compound & symmetry & system & theory & length of lattice vector a [Å] & unit cell dimension c [Å] & density [g/cm³] & mean nearest-neighbour distance [Å] & minimum first-shell coordination distance d_min of Zn [Å] & maximum distance from Zn to its first-shell neighbors [Å] & experimental value \\
\hline
tetragonal Sr2ZnN2 & I4/mmm & (001) biaxial strain, ε = +1% & PBEsol & 3.855 & 12.64 & 4.751 & 2.090 & 1.820 & 1.820 & unstrained Sr2ZnN2 (I4/mmm): a = 3.857, c = 12.935 Å (diffraction) \\